Within PBEsol, Ba2ZnSi2O7 [C2/c] is found to have a unit-cell parameter a of 8.411 Å, a unit-cell edge length b of 10.668 Å, a cell length c of 8.423 Å and an angle β between lattice vectors a and c of 111.26 degrees.
CuCd(SeO3)2 [P21/c] was studied in r2SCAN+rVV10, where its volume per atom equals 13.9 Å³/atom. When CuCd(SeO3)2 (P21/c) is measured, the volume is 14.13 Å³/atom (293 K, diffraction).
bcc Ba was studied in revPBE+D3, where its B$_{0}$ equals 9 GPa. Experimentally, it has a bulk modulus of 10.3 GPa (300 K).
Within r2SCAN+D4, Dy4GaSbS9 [Aea2] is found to have a unit-cell parameter a of 13.443 Å, a unit-cell edge length b of 13.779 Å and a cell length c of 14.013 Å. Experiment gives Dy4GaSbS9 (Aea2) a = 13.476, b = 13.81, c = 14.011 Å (293 K, diffraction, on the paper's own axes).
KBH4 [P42/nmc] was studied in revTPSS, where its formation energy equals -0.41 eV/atom. When KBH4 (Fm-3m) is measured, the formation enthalpy is -227.4 kJ/mol (298 K).
Within r2SCANh, Nd3Ni13B2 [P6/mmm] (remark: 4f moments left out) is found to have a Ni spin moment of 0.68 μB.
OsGe2 [C2/m] was studied in HSE06+D3, where its calculated bandgap energy equals 0.21 eV.
Nb3Se5Cl7 [P21/m] was studied in r2SCANh, where its unit-cell parameter a equals 8.121 Å, its unit-cell edge length b equals 12.685 Å, its cell length c equals 8.303 Å and its angle β between lattice vectors a and c equals 108.42 degrees.